Q: What does r2SCAN with spin–orbit coupling give for holes in MoSBr (space group F-43m, No. 216) (remark: The undoped crystal's own electrons and holes change the coefficient by 10 μV/K or more up to 10¹⁸ per cm³ at 600 K and up to 10²⁰ at 900 K, and the second set's often at heavier doping and lower temperature too. Those values, of which some even have their sign reversed, hang on the gap, and on giving electrons and holes the same relaxation time. r2SCAN usually makes a gap too narrow. HSE06 gives these bands a gap of 1.72 eV; The holes are so heavy that they may hop rather than move in bands, which the calculation assumes)?
A: The maximum PF/τ at room temperature is 5.4 ×10¹⁰ W/(m K² s), the maximum PF/τ at 600 K is 5.6 ×10¹⁰ W/(m K² s) and the maximum PF/τ at 900 K is 6.0 ×10¹⁰ W/(m K² s).

Q: What does HSE06 with spin–orbit coupling give for LaAg2BiO2Se2 (space group P4mm, No. 99)?
A: The intrinsic Seebeck coefficient along the a axis at 600 K is -452 uV/K, the intrinsic Seebeck coefficient along the a axis at 900 K is -328 uV/K, the S_c (undoped, 600 K) is -688 uV/K and the S_c (undoped, 900 K) is -448 uV/K.

Q: What does r2SCAN+rVV10 give for TlYTe2 (space group R-3m, No. 166)?
A: The formation energy is -1.24 eV atom⁻¹.

Q: What does r2SCAN+U give for manganese(II) hexafluoroarsenate (Mn(AsF6)2) (space group I-42d, No. 122)?
A: The dω/dP of the highest-frequency phonon is 4.7 cm-1/GPa, the Grueneisen coefficient of the highest-lying vibrational mode is 0.12, the lowest mode Grüneisen parameter γ_i, excluding modes below 50 cm-1 is -0.03 and the bulk modulus B is 20 GPa.

Q: What does r²SCAN give for Sr9Cu2Zn4O14 (space group C2/m) (at 300 K)?
A: The intragrain lattice thermal conductivity along a for a grain size of 100 nm is 2.0 W/(m·K), the b-axis κ_ph within one 100 nm crystallite is 3.4 W/(m·K) and the κ_L along c in a single 100 nm grain is 1.9 W/(m·K).

Q: What does HSE06 with spin–orbit coupling give for free carriers (electrons) in NaSr2IO6 (space group P2_1/c, No. 14)?
A: The Seebeck coefficient at 900 K and a carrier concentration of 1e+18 cm⁻³ is -570 uV/K, the Seebeck coefficient at 900 K and a carrier concentration of 1e+19 cm⁻³ is -373 uV/K, the Seebeck coefficient at 900 K and a carrier concentration of 1e+20 cm⁻³ is -186 uV/K and the Seebeck coefficient at 900 K and a carrier concentration of 1e+21 cm⁻³ is -55 uV/K.

Q: What does r2SCAN+U give for Mg6MnVO8 (space group P4/mmm)?
A: The rms vibrational amplitude of magnesium along a single axis at T = 298 K is 0.066 Å, the rms vibrational amplitude of manganese along a single axis at T = 298 K is 0.064 Å, the rms vibrational amplitude of vanadium along a single axis at T = 298 K is 0.055 Å and the rms vibrational amplitude of oxygen along a single axis at T = 298 K is 0.066 Å.

Q: What does r²SCAN give for LaCuSe2 (space group P2_1/c, No. 14)?
A: The atomic volume is 23.4 Å³ per atom.
When it is measured, the volume is 23.06 Å³/atom (diffraction).

Q: What does r2SCAN+U give for CoIn2TeO8 (space group Cmmm, No. 65) (for T = 600 K)?
A: The intragrain lattice thermal conductivity along a for a grain size of 100 nm is 4.7 W/(m·K), the b-axis κ_ph within one 100 nm crystallite is 3.4 W/(m·K) and the κ_L along c in a single 100 nm grain is 4.3 W/(m·K).

Q: What does r²SCAN give for lead phosphate (Pb3(PO4)2) (space group C2/c, No. 15)?
A: The mean vibrational wavenumber of the Pb sublattice is 74 cm-1, the mean vibrational wavenumber of the P sublattice is 618 cm-1 and the mean vibrational wavenumber of the O sublattice is 459 cm-1.

Q: What does r2SCAN and r2SCAN+rVV10 give for BaAg2HfS4 (space group I222, No. 23)?
A: The ε_∞ is 6.13, the ionic part of the relative permittivity is 5.97, the refractive index is 2.48, the birefringence δ is 0.093, the sub-bandgap reflectance is 0.180 and the electronic polarizability α_e is 29.7 Å³ per formula unit.

Task: estimate the r²SCAN result for gadolinium pyrogermanate (Gd2Ge2O7) (space group Fd-3m, No. 227) (for T = 600 K).
Answer: cutoff frequency for 50% of the phonon heat transport in 100 nm grains 87 cm-1 and cutoff frequency for 90% of the phonon heat transport in 100 nm grains 298 cm-1